DFT results

Crystal  Space group  Case  experiment  Functional  Remark  Result
orthorhombic manganese cobalt germanide (Mn4CoGe)  Cmmm  -  -  MACE-MPA-0 (machine-learned potential)  -  Hill shear modulus 73.43 GPa; VRH Young's modulus 184.6 GPa; ν (Hill average) 0.257; polycrystalline longitudinal elastic wave velocity v_l 5.095 km s⁻¹; transverse acoustic velocity v_T in polycrystalline form 2.913 km s⁻¹; Debye temperature from elastic constants 430.2 K
B2 TiCo  Pm-3m  -  shear modulus = 54 GPa, Young's modulus = 143 GPa, C11 = 203 GPa (rectangular parallelepiped resonance), C12 = 129 GPa (rectangular parallelepiped resonance), C44 = 68 GPa (rectangular parallelepiped resonance)  PET-OMat-S (machine-learned potential)  -  Hill shear modulus 62.05 GPa; VRH Young's modulus 163.1 GPa; elastic stiffness constant C11 221.3 GPa; elastic stiffness constant C12 108.4 GPa; elastic stiffness constant C44 66.10 GPa; ν (Hill average) 0.314
orthorhombic Ta-Cr-Os-Ru compound Ta6CrOsRu4  Immm  -  -  PET-OMat-S (machine-learned potential)  -  Hill shear modulus 47.03 GPa; VRH Young's modulus 132.5 GPa; ν (Hill average) 0.409; polycrystalline longitudinal elastic wave velocity v_l 4.487 km s⁻¹; transverse acoustic velocity v_T in polycrystalline form 1.761 km s⁻¹; Debye temperature from elastic constants 236.8 K
trigonal Cd2Hg6S5Se3  P3m1  -  -  PET-OMat-S+D3(BJ) (machine-learned potential)  -  Hill shear modulus 14.98 GPa; VRH Young's modulus 41.05 GPa; elastic stiffness constant C11 73.61 GPa; elastic stiffness constant C12 45.68 GPa; elastic stiffness constant C13 37.85 GPa; elastic stiffness constant C33 83.78 GPa
triclinic Sc4SiGe3  P-1  P-1 chemical order, 50% hetero-pairs  -  PET-OMAD-S (machine-learned potential)  -  Hill shear modulus 63.58 GPa; VRH Young's modulus 156.1 GPa; highest Gamma-point phonon wavenumber of the calculated cell 339.6 1/cm; energy difference ΔE with respect to the Cm ordered configuration -0.198 meV/atom; ν (Hill average) 0.228; polycrystalline longitudinal elastic wave velocity v_l 6.113 km s⁻¹
diamond cubic elemental tin  -  -  C11 = 69 GPa (inelastic neutron scattering), C12 = 29.3 GPa (inelastic neutron scattering), C44 = 36.2 GPa (semiconducting form); Sn (I41/amd): Poisson's ratio = 0.36; Sn (tetragonal, I41/amd): shear modulus = 18.4 GPa, Young's modulus = 49.9 GPa  PET-OMat-S (machine-learned potential)  -  Hill shear modulus 17.57 GPa; VRH Young's modulus 44.93 GPa; elastic stiffness constant C11 48.68 GPa; elastic stiffness constant C12 26.44 GPa; elastic stiffness constant C44 23.87 GPa; ν (Hill average) 0.279
trigonal Cd7ZnS6Se2  P3m1  -  -  Stillinger-Weber (force field)  -  Hill shear modulus 39.28 GPa; VRH Young's modulus 97.27 GPa; elastic stiffness constant C11 116.8 GPa; elastic stiffness constant C12 36.52 GPa; elastic stiffness constant C13 32.34 GPa; elastic stiffness constant C33 121.2 GPa
orthorhombic magnesium cadmium zinc telluride (MgCdZn2Te4)  Amm2  -  -  PET-MAD-S 1.6 (machine-learned potential)  -  Hill shear modulus 18.28 GPa; VRH Young's modulus 47.82 GPa; ν (Hill average) 0.308; polycrystalline longitudinal elastic wave velocity v_l 3.577 km s⁻¹; transverse acoustic velocity v_T in polycrystalline form 1.884 km s⁻¹; Debye temperature from elastic constants 198.9 K
orthorhombic calcium iridium cobalt silicide (CaIrCoSi2)  F222  F222 configuration  -  MACE-MPA-0 (machine-learned potential)  -  Hill shear modulus 62.35 GPa; VRH Young's modulus 158.2 GPa; highest Gamma-point phonon wavenumber of the calculated cell 369.4 1/cm; energy difference ΔE with respect to the I-4m2 ordered configuration 4.322 meV/atom; ν (Hill average) 0.269; polycrystalline longitudinal elastic wave velocity v_l 5.233 km s⁻¹
tetragonal Rh-Ni compound Rh3Ni5  I-4m2  -  -  r²SCAN  doubtful  Hill shear modulus 104.8 GPa; VRH Young's modulus 271.9 GPa; elastic stiffness constant C11 306.5 GPa; elastic stiffness constant C12 189.3 GPa; elastic stiffness constant C13 175.3 GPa; elastic stiffness constant C33 314.8 GPa
monoclinic AgGa2S3Br  Cm  lattice parameters set to AgGa2S3I values  -  PET-MAD-S 1.6 (machine-learned potential)  -  Hill shear modulus 16.45 GPa; VRH Young's modulus 41.93 GPa; ν (Hill average) 0.275; polycrystalline longitudinal elastic wave velocity v_l 3.607 km s⁻¹; transverse acoustic velocity v_T in polycrystalline form 2.011 km s⁻¹; Debye temperature from elastic constants 228.9 K
tetragonal tantalum titanium nitride (TaTiN)  P4/nmm  -  -  PET-OMat-S (machine-learned potential)  -  Hill shear modulus 92.92 GPa; VRH Young's modulus 241.5 GPa; elastic stiffness constant C11 297.6 GPa; elastic stiffness constant C12 140.7 GPa; elastic stiffness constant C13 167.1 GPa; elastic stiffness constant C33 264.2 GPa
Zr2HgAl  P4/mmm  -  -  SevenNet-l3i5 (machine-learned potential)  -  Hill shear modulus 30.89 GPa; VRH Young's modulus 84.45 GPa; elastic stiffness constant C11 137.2 GPa; elastic stiffness constant C12 93.69 GPa; elastic stiffness constant C13 93.79 GPa; elastic stiffness constant C33 119.5 GPa
monoclinic Sr-Mg-Hg compound Sr2MgHg3  Cm  -  -  PET-OMat-S (machine-learned potential)  -  Hill shear modulus 9.52 GPa; VRH Young's modulus 25.61 GPa; ν (Hill average) 0.345; polycrystalline longitudinal elastic wave velocity v_l 2.326 km s⁻¹; transverse acoustic velocity v_T in polycrystalline form 1.131 km s⁻¹; Debye temperature from elastic constants 122.0 K
cubic Ta-Pt compound TaPt2  Fd-3m  -  -  MACE-MPA-0 (machine-learned potential)  -  Hill shear modulus 110.0 GPa; VRH Young's modulus 285.7 GPa; elastic stiffness constant C11 352.8 GPa; elastic stiffness constant C12 179.7 GPa; elastic stiffness constant C44 129.0 GPa; ν (Hill average) 0.299
trigonal molybdenum chromium niobium nitride (Mo2CrNbN4)  P-3m1  -  -  MACE-MPA-0 (machine-learned potential)  -  Hill shear modulus 171.7 GPa; VRH Young's modulus 448.4 GPa; elastic stiffness constant C11 607.0 GPa; elastic stiffness constant C12 262.2 GPa; elastic stiffness constant C13 252.7 GPa; elastic stiffness constant C33 725.4 GPa
Ba2Zn2Ge  C2/c  -  -  PBEsol  doubtful: the cells may differ in a second way, such as a distortion that only some of them made, so their differences needn't come from the stated change  Hill shear modulus 11.30 GPa; VRH Young's modulus 30.34 GPa
trigonal La-Lu-Cu-Ni compound LaLuCu2Ni2  P-3m1  -  -  PET-OMat-S (machine-learned potential)  -  Hill shear modulus 16.92 GPa; VRH Young's modulus 47.50 GPa; elastic stiffness constant C11 119.0 GPa; elastic stiffness constant C12 91.32 GPa; elastic stiffness constant C13 67.74 GPa; elastic stiffness constant C33 81.30 GPa
BaYGe2  Cmcm  -  -  PET-OMat-S (machine-learned potential)  -  Hill shear modulus 29.42 GPa; VRH Young's modulus 72.53 GPa; ν (Hill average) 0.233; polycrystalline longitudinal elastic wave velocity v_l 3.926 km s⁻¹; transverse acoustic velocity v_T in polycrystalline form 2.318 km s⁻¹; Debye temperature from elastic constants 251.3 K
tetragonal yttrium iron platinum silicide (Y2FePt3Si4)  P-4m2  -  -  SevenNet-l3i5 (machine-learned potential)  -  Hill shear modulus 41.49 GPa; VRH Young's modulus 114.2 GPa; elastic stiffness constant C11 200.3 GPa; elastic stiffness constant C12 108.5 GPa; elastic stiffness constant C13 140.7 GPa; elastic stiffness constant C33 215.5 GPa
monoclinic aluminum tantalum carbide (Al2TaC2)  C2/c  -  -  PET-OMat-S (machine-learned potential)  -  Hill shear modulus 39.00 GPa; VRH Young's modulus 106.9 GPa; ν (Hill average) 0.371; polycrystalline longitudinal elastic wave velocity v_l 5.135 km s⁻¹; transverse acoustic velocity v_T in polycrystalline form 2.325 km s⁻¹; Debye temperature from elastic constants 341.7 K
Zn3CuS4  P-43m  -  -  r²SCAN  -  Hill shear modulus 26.61 GPa; VRH Young's modulus 71.91 GPa; elastic stiffness constant C11 100.1 GPa; elastic stiffness constant C12 70.62 GPa; elastic stiffness constant C44 39.48 GPa; ν (Hill average) 0.351
orthorhombic titanium nickel silicide (TiNiSi4)  F222  -  -  MACE-MPA-0 (machine-learned potential)  -  Hill shear modulus 54.42 GPa; VRH Young's modulus 143.3 GPa; ν (Hill average) 0.317; polycrystalline longitudinal elastic wave velocity v_l 6.595 km s⁻¹; transverse acoustic velocity v_T in polycrystalline form 3.416 km s⁻¹; Debye temperature from elastic constants 484.3 K
rhombohedral Sc2SbSe  R-3m  lattice parameters set to Sc2SbTe values  -  MACE-MPA-0 (machine-learned potential)  -  Hill shear modulus 28.54 GPa; VRH Young's modulus 68.78 GPa; elastic stiffness constant C11 72.30 GPa; elastic stiffness constant C12 19.51 GPa; elastic stiffness constant C13 22.58 GPa; elastic stiffness constant C33 75.88 GPa
SnGeS2  P4/mmm  -  -  LDA  -  Hill shear modulus 38.49 GPa; VRH Young's modulus 97.43 GPa; elastic stiffness constant C11 117.6 GPa; elastic stiffness constant C12 75.10 GPa; elastic stiffness constant C13 14.41 GPa; elastic stiffness constant C33 180.8 GPa
monoclinic Zn2HgS2Te  Cm  -  -  Stillinger-Weber (force field)  -  Hill shear modulus 29.29 GPa; VRH Young's modulus 77.95 GPa; ν (Hill average) 0.331; polycrystalline longitudinal elastic wave velocity v_l 4.411 km s⁻¹; transverse acoustic velocity v_T in polycrystalline form 2.219 km s⁻¹; Debye temperature from elastic constants 255.6 K
orthorhombic V-Ru-Ni-Pt compound VRuNiPt  Pmmm  -  -  MACE-MPA-0 (machine-learned potential)  -  Hill shear modulus 133.2 GPa; VRH Young's modulus 338.5 GPa; ν (Hill average) 0.270; polycrystalline longitudinal elastic wave velocity v_l 5.786 km s⁻¹; transverse acoustic velocity v_T in polycrystalline form 3.246 km s⁻¹; Debye temperature from elastic constants 453.7 K
orthorhombic Zr-Ag-Tl-Sn compound Zr2Ag2Tl3Sn  Fmmm  -  -  SevenNet-0 (machine-learned potential)  -  Hill shear modulus 17.86 GPa; VRH Young's modulus 49.75 GPa; ν (Hill average) 0.393; polycrystalline longitudinal elastic wave velocity v_l 3.130 km s⁻¹; transverse acoustic velocity v_T in polycrystalline form 1.316 km s⁻¹; Debye temperature from elastic constants 156.4 K
cubic beryllium magnesium sulfide (BeMg3S4)  P-43m  -  -  PET-MAD-S 1.6 (machine-learned potential)  -  Hill shear modulus 26.26 GPa; VRH Young's modulus 69.66 GPa; elastic stiffness constant C11 87.79 GPa; elastic stiffness constant C12 56.30 GPa; elastic stiffness constant C44 37.00 GPa; ν (Hill average) 0.326
tetragonal Ca-Au-Bi compound CaAu4Bi4  I4/m  -  -  PET-OMat-S (machine-learned potential)  -  Hill shear modulus 6.71 GPa; VRH Young's modulus 19.09 GPa; elastic stiffness constant C11 49.45 GPa; elastic stiffness constant C12 29.73 GPa; elastic stiffness constant C13 36.72 GPa; elastic stiffness constant C33 73.47 GPa
rhombohedral B2AsBi  R3m  lattice parameters set to B2AsSb values  -  PET-MAD-S 1.6 (machine-learned potential)  -  Hill shear modulus 91.91 GPa; VRH Young's modulus 226.7 GPa; elastic stiffness constant C11 271.2 GPa; elastic stiffness constant C12 78.06 GPa; elastic stiffness constant C13 64.25 GPa; elastic stiffness constant C33 322.1 GPa
monoclinic PbGe6S2Se5  C2/m  -  -  PET-MAD-S 1.6 (machine-learned potential)  -  Hill shear modulus 28.79 GPa; VRH Young's modulus 69.34 GPa; ν (Hill average) 0.204; polycrystalline longitudinal elastic wave velocity v_l 3.723 km s⁻¹; transverse acoustic velocity v_T in polycrystalline form 2.270 km s⁻¹; Debye temperature from elastic constants 261.0 K